First-principles data

Formula & Space group & System & Method & Remark & Result & experimental value \\
\hline
ZrGa2-type TiAl$_2$ & - & -3.6% equibiaxial strain in (001) & r²SCAN & - & DOS within ~0.2 eV of E$_F$ 0.360 states/eV per atom; elastic strain energy 32.72 meV/atom; average in-plane stress (tensile positive) -9.824 GPa & - \\
ordered Si$_{0.5}$Ge$_{0.25}$Sn$_{0.25}$ & No. 156 & -1.5% uniaxial strain parallel to [1$\bar{1}$00] & GFN1-xTB (tight binding) & - & elastic strain energy 1.579 meV/atom; σ$_{uniaxial}$ (tensile > 0) -1.329 GPa & - \\
rock-salt lithium hydride & - & - & HSE06@PBE & - & calculated min. direct gap 3.983 eV & - \\
ordered Sc$_{0.25}$Al$_{0.75}$N & No. 9 & - & GGA-PBE & - & density ρ 3.267 g/cc; average nearest-neighbor distance 1.923 Å; lattice constant a 6.476 Å; b 11.27 Å; lattice constant c 6.007 Å; conventional unit cell angle β 122.5 degrees & - \\
LiIn & No. 221 & - & CHGNet 0.3.0 (machine-learned potential) & - & elastic constant C$_{11}$ 14.75 GPa; elastic constant C$_{12}$ 31.31 GPa; elastic constant C$_{44}$ 7.05 GPa & - \\
zinc-blende mercury oxide & - & - & PBE+D3(BJ) & - & calculated band gap 0.00 eV & HgO (Pnma): band gap 1.9 eV (powder) \\
AgMnO2 & P63/mmc & - & vdW-DF & not the ground state & net magnetic moment μ 0.99 μ_B/atom & - \\
AgCuPdSn & No. 216 & - & DFT-LDA & - & DOS within ~0.2 eV of E$_F$ 0.311 states/eV per atom; average Fermi velocity 10.62 10⁵ m/s & - \\
Ge2Si & P3m1 & -1% uniaxial strain along [11-20] & GGA-PBEsol & - & calculated band gap 0.00 eV & - \\
MoSnSe$_4$ & - & 2D sheet & GGA-PBE & - & workfunction 5.26 eV & - \\
SnGeSi2O8 & Imm2 & +1.2% biaxial strain in the (100) plane & GGA-PBEsol & - & calculated min. direct gap 2.309 eV & - \\
Mo$_6$AgS$_8$ & No. 148 & - & DFT-LDA & - & volume per atom 17.2 Å3/atom & - \\
CuPt-ordered In$_{0.5}$Ga$_{0.5}$As & No. 160 & - & PET-OMat-S (machine-learned potential) & - & minimum optical phonon frequency ω$_{min}$ at the Γ point (imaginary modes negative) 41.96 cm-1 & - \\
ordered Cd$_{0.5}$Hg$_{0.5}$Se & No. 160 & -1% equibiaxial strain in (0001) & r²SCAN & - & lattice constant a 4.320 Å; lattice constant c 21.51 Å; density ρ 6.747 g/cc; average nearest-neighbor distance 2.656 Å; minimum first-shell coordination distance d$_{min}$ of Se 2.649 Å; d$_{max}$ from Se to its first coordination shell 2.672 Å & - \\
yttrium orthoaluminate & No. 221 & same cell size and shape as LaAlO$_3$ & HSE & - & calculated min. direct gap 4.907 eV & - \\
Cu$_2$InGaTe$_4$ & No. 82 & +1.5% uniaxial strain parallel to [001] & GGA-PBEsol & - & lattice constant a 6.044 Å; lattice constant c 12.36 Å; density ρ 6.047 g/cc; average nearest-neighbor distance 2.594 Å; minimum first-shell coordination distance d$_{min}$ of Te 2.547 Å; d$_{max}$ from Te to its first coordination shell 2.799 Å & - \\
Ta2Nb3VN6 & P3m1 & P3m1 order with 0% unlike pairs & BLYP & - & calculated band gap 0.00 eV & - \\
ordered In$_{0.5}$Ga$_{0.5}$Se & - & 2D sheet & DFT-LDA & doubtful & valence band maximum below the vacuum level 6.21 eV & - \\
tausonite (strontium titanium oxide) & - & -3% equibiaxial strain in (111) & GGA-PBEsol & - & volume per atom 11.4 Å3/atom & unstrained SrTiO3 (Pm-3m): volume 11.91 Å³/atom (diffraction) \\
PtReSe$_4$ & No. 156 & at p = 3 GPa & DFT-LDA & - & DOS within ~0.2 eV of E$_F$ 0.629 states/eV per atom; spin polarization near the Fermi level 58.67 %; max. atomic spin moment m$_s$ 0.701 μB & - \\
LaSi$_2$NbO$_8$ & No. 119 & +1.6% equibiaxial strain in (100) & GGA-PBEsol & doubtful & direction-averaged hole mass m$_h$ (harmonic mean) 1.149 m₀ & - \\
Cr$_2$OTeI$_2$ & No. 25 & - & rev-vdW-DF2 & - & enthalpy of formation -0.53 eV per atom & - \\
GeSiC2 & P-6m2 & +1% uniaxial strain along [0001] & PBE+D3(BJ) & - & electron effective mass 0.41 m₀ & - \\
Co$_2$Pt$_3$PdNi$_2$ & No. 25 & -2% equibiaxial strain in (100) & optB88-vdW & - & DOS within ~0.2 eV of E$_F$ 1.492 states/eV per atom; spin polarization near the Fermi level -66.76 %; max. atomic spin moment m$_s$ 1.852 μB & - \\